Calculated properties

At the r²SCAN level, tetragonal PbTlCdSb (P4/nmm, #129) shows a volume of 30.4 Å³ per atom. According to HSE06, triclinic Li5NbSi2O9·H2O (P1, #1) has a calculated band gap of 4.20 eV. According to an optimally tuned hybrid with spin-orbit coupling, trigonal In3Se3Br (P3m1, #156) has a calculated band gap of 2.16 eV. At the r2SCAN+rVV10 level, InAsTe2 (R-3m) shows a density of 6.57 g/cm³, an energy above competing phases of 162 meV/atom, a cohesive energy of 2.78 eV/atom and a states at Fermi level of 0.12 per eV per atom. According to r2SCAN+rVV10, orthorhombic Y7C3OI6 (Pmma, #51) has a density of 5.10 g/cm³, an energy above competing phases of -1 meV/atom, a cohesive energy of 5.32 eV/atom and a states at Fermi level of 0.24 per eV per atom. When CaBr2 (Pnnm) is measured, the density is 3.35 g/cm³ (298 K) and the cohesive energy is 3.76 eV per atom (heats of formation). According to r2SCAN+rVV10, CaCl2-type CaBr2 (Pnnm, #58) has a density of 3.45 g/cm³, an energy above competing phases of 6 meV/atom and a cohesive energy of 4.02 eV/atom. According to r2SCAN+rVV10, rhombohedral IrBaF (R-3m, #166) has a density of 8.57 g/cm³, a cohesive energy of 5.67 eV/atom and a states at Fermi level of 0.60 per eV per atom. According to PET-MAD scaled to r2SCAN, in a cluster expansion on structures that the potential relaxed and DFT didn't, Ba3Al2Si2 (Immm) (pair: Al Si) (remark: or higher) has a temperature of full disorder by a learned potential's cluster expansion, scaled to DFT of 4000 K. According to r²SCAN, tetragonal Os2BaP2 (I4/mmm, #139) has a resistivity at 300 K of a square wire 8 nm wide in r2SCAN of 43.0 μΩ cm. At the r²SCAN level, rhombohedral CoTlS2 (R-3m, #166) shows a formation energy of -0.40 eV per atom. According to r2SCAN+rVV10, SrMg2Cl6 (P-31m) has a static dielectric constant of 6.8. As measured, Pb2OBr2 (phase not stated) has a formation enthalpy of -511.7 kJ/mol, or -1.061 eV/atom (298 K). At the r2SCAN+rVV10 level, Pb2OBr2 (Ibam) shows a formation energy of -1.18 eV per atom. At the r²SCAN level, orthorhombic LuRbF4 (Pnma, #62) shows a density of 4.84 g/cm³ and a cohesive energy of 5.34 eV/atom. Experimentally, HfSiO4 (amorphous) has a band gap of 6.0 eV. According to DD-r2SCANH with spin-orbit coupling, scheelite-type HfSiO4 (I41/a) has a calculated band gap of 7.86 eV. According to r2SCAN+rVV10, rhombohedral ZnBN (R-3m, #166) has a least plasma energy over polarisations of 0.03 eV, a share of sunlight that a flat surface absorbs of 41 %, a plasmonic quality −ε1/ε2 at 633 nm of 0.49 and a reflectance at 633 nm of 55 %. According to r2SCAN+rVV10, Cs3BAs2 (P21/c) has a volume of 40.1 Å³ per atom. At the r²SCAN level, monoclinic Cu2Li3SbO6 (C2/c, #15) shows a calculated least direct gap of 1.68 eV. At the r²SCAN level, rhombohedral OsV3Pa2 (R-3m, #166) shows a volume of 17.4 Å³ per atom. According to a learned potential, Reuss's bound at 300 K, on a structure that the potential relaxed and DFT didn't, AlSiCN (P3m1) has a Reuss bulk modulus at 300 K by a learned potential of 211.4 GPa. According to r2SCAN+rVV10, tetragonal FeRbSe2 (I-42d, #122) has a hole mass in the heaviest direction of 2.57 mₑ, a holes' distance to the next band at their edge of 0.49 eV, an electrons' least distance to the next band, among the states near their edge of 0.08 eV and a holes' least distance to the next band, among the states near their edge of 0.38 eV. At the a relaxation time of 10 fs in r2SCAN with spin-orbit coupling level, trigonal Bi2Zn2LiNa (P-3m1, #164) (temperature: 300, doping: 20) shows a peak power factor with electrons at 300 K for 10 fs of 19.6 μW/(cm K²) and a peak power factor with holes at 300 K for 10 fs of 29.8 μW/(cm K²). At the r²SCAN level, YCdPb (I4/mmm) shows a density of 8.58 g/cm³, a cohesive energy of 3.17 eV/atom and a states at Fermi level of 0.292 per eV per atom. When SbO2 (phase not stated) is measured, the density is 6.64 g/cm³ (artificial, from specific gravity) and the cohesive energy is 4.1853 eV per atom (0 K). At the r²SCAN level, β-SbO2 (C2/c, #15) shows a density of 6.61 g/cm³, an energy above competing phases of -85 meV/atom and a cohesive energy of 4.24 eV/atom. According to r²SCAN, InSbS2 (Pc) has a static dielectric constant of 29.3. According to r²SCAN, SnF2 (P-421m) has a net magnetic moment of 0.00 μB per atom. According to r²SCAN, trigonal GaPbLiF6 (P-31c, #163) has a volume of 13.5 Å³ per atom. In experiments on PtSc (Pm-3m), the volume is 17.45 Å³/atom (diffraction). At the r²SCAN level, orthorhombic PtSc (Cmcm, #63) shows a volume of 18.6 Å³ per atom. At the PBEsol level, tetragonal HgZr2 (I4/mmm, #139) shows a formation energy of -0.22 eV per atom. According to r²SCAN, tetragonal Sn2La5Ca (I4/mmm, #139) has a net magnetic moment of 0.00 μB per atom. At the r²SCAN level, CaGa2Ge2O8 (P-1) shows a mean electron effective mass of 0.36 electron masses. At the PET-MAD, anharmonic (SCPH), on a structure that the potential relaxed and DFT didn't level, Cs2Zr2O5 (C2/m) (temperature: 300) shows a lowest static frequency in the superlattice at 300 K by SCPH in a learned potential of 28 cm⁻¹, a static frequency of the softest mode that doubles the cell at 300 K by SCPH in a learned potential of 33 cm⁻¹, an anharmonicity σ at 300 K by SCPH in a learned potential of 0.23, a vibrational free energy at 300 K by SCPH in a learned potential of 2.3 meV per atom and a temperature from which it is stable by SCPH in a learned potential of 0.0 K. At the r2SCAN+rVV10 level, Tl4BaI6 (C2/m) shows a volume of 45.4 Å³ per atom.